GGA-PBEsol predicts that In4AlP2Sb3 (C2) (+3.6% shear strain between [001] and [010]) (remark: doubtful: the gap is so narrow that the bands may be inverted) has an average electron effective mass of 0.03 mₑ.
HSE predicts that ordered La2Ni3AuSi0.5Ge3.5 (I-42m, #121) (+1% biaxial strain in the (001) plane) has a volume of 17.9 A^3/atom.
r²SCAN gives PdO2F (C2221, #20) a volume of 11.5 A^3/atom.
r²SCAN gives Au5Si3 (P4/mmm) a theoretical bandgap of 0.00 eV.
DFT-LDA gives CoAgCuCa2O2S2 (I-4m2, #119) a magnetic moment of 0.20 μB/atom.
r²SCAN predicts that CdUO4 (R-3m, #166) (+4.5% biaxial strain in the (0001) plane) has a volume of 13.0 A^3/atom. As measured, unstrained CdUO4 (Cmmm) has a volume of 14.09 Å³/atom (diffraction).
MS1 gives FeS (P-6m2, #187) (at 3 GPa) (remark: not the ground state) a theoretical bandgap of 0.00 eV. Experimentally, FeS (phase not stated) at ambient pressure has a band gap of 0.1 eV.
GGA-PBEsol gives Ga12V (Im-3, #204) an average DOS within approximately ±0.4 eV of the Fermi level of 0.468 states/eV per atom, a spin polarisation in the vicinity of the Fermi level of -4.43 % and a max. atomic spin moment ms of 0.452 μ_B.
MACE-MPA-0 (machine-learned potential) gives ZnIn5 (Pmma, #51) (remark: without LO-TO splitting) an ω_max(Γ) of 135 cm-1.
optB88-vdW gives Al4N2AsSb (Pmm2) (-1% biaxial strain in the (100) plane) an average DOS within approximately ±0.2 eV of the Fermi level of 0.231 states/eV per atom.
HISS gives AlNiRhMn (Pmmm, #47) (remark: doubtful: it relaxed to a cell whose proportions differ from the given one's by over 8%) an average DOS within approximately ±0.2 eV of the Fermi level of 0.201 states/eV per atom, a spin polarisation in the vicinity of the Fermi level of 47.92 % and a max. atomic spin moment ms of 4.207 μ_B.
HSE predicts that AgCs3H4 (Imm2, #44) has a formation energy of -0.10 eV per atom.
HSE gives VPb3N3 (Cmcm, #63) a theoretical bandgap of 0.00 eV.
HSE06+D3 gives ordered In0.25Ga0.75Te (R3m, #160) a theoretical Eg^dir of 1.025 eV.
PBEsol+DMFT predicts that PdPt2Co (P4/mmm, #123) has a highest long-lived on-site d-electron moment in the paramagnetic (PM) phase of 1.325 μ_B, a largest instantaneous d-shell magnetic moment of 1.807 μ_B and a mass enhancement factor of 2.254.
DFT-LDA gives In2CuAuNi2 (P-6m2, #187) a volume of 14.9 A^3/atom.
GGA-PBEsol gives Al4NPAs2 (P-4m2, #115) (remark: doubtful) a mean electronic dielectric constant ε∞ of 9.851 and a mean long-wavelength refractive index of 3.139.
LDA (VWN) predicts that MnS2 (Fmm2) has an average DOS within approximately ±0.2 eV of the Fermi level of 0.732 states/eV per atom, an avg. Fermi velocity vF of 2.495 10⁵ m/s, a spin polarisation in the vicinity of the Fermi level of 60.00 % and a max. atomic spin moment ms of 1.501 μ_B. Experimentally, MnS2 (pyrite, Pa-3) has an ordered moment of 5 μB (for Mn).
DFT-LDA gives FeO (P63/mmc, #194) (spins 120° spiral) a magnetic moment of 0.00 μB/atom.
r²SCAN gives Os4Si3Ge3 (C222) a volume of 14.8 A^3/atom.
RPA@PBEsol gives NiV2 (I4/mmm, #139) (remark: doubtful: it includes the strain energy of another functional's geometry) a formation energy of -0.03 eV per atom.
GGA-PBEsol gives PtRuMoNb (F-43m, #216) (on the lattice of NbMoRuNi) an average DOS within approximately ±0.2 eV of the Fermi level of 1.012 states/eV per atom and an avg. Fermi velocity vF of 3.578 10⁵ m/s.
r2SCAN+rVV10 predicts that In3Pd4 (I4/mmm, #139) has a theoretical bandgap of 0.00 eV.
DFT-LDA gives PbRuO3 (P21/m) (at 2 GPa) (remark: doubtful) a mh* (harmonic average over directions) of 1.636 mₑ.
HSE12 predicts that CsCoBr3 (Pm-3m) (remark: not the ground state) has a max. atomic spin moment ms of 2.738 μ_B.
GGA-PBEsol gives Mn3Pt (P-4m2) (-0.8% uniaxial strain along [100]) a volume of 12.6 A^3/atom. Experiment gives unstrained Mn3Pt (Pm-3m) a volume of 14.08 Å³/atom (diffraction).
HSE predicts that KBrCl6 (C2/m, #12) (+4.5% shear strain between [100] and [010]) (remark: doubtful: the step to a band edge, which was taken from another method's bands, may not hold here) has a theoretical bandgap of 3.11 eV.
GGA-PBEsol gives Ni2CoSe4 (C2/m, #12) (+1% biaxial strain in the (010) plane) a volume of 15.8 A^3/atom.
GGA-PBEsol predicts that Al3Nb (Pmm2, #25) has a formation energy of -0.24 eV per atom. When Al3Nb (I4/mmm) is measured, the formation enthalpy is -28.4 kcal/mol (298 K).
r²SCAN predicts that Au5AgP (P4/mmm, #123) (remark: without LO-TO splitting) has an ω_max(Γ) of 182 cm-1.
BEEF-vdW predicts that PdMoTiTa (P4mm, #99) has a volume of 16.5 A^3/atom.
GFN1-xTB (tight binding) predicts that CuRh8 (I4/mmm, #139) (at 12 GPa) has a volume of 13.4 A^3/atom.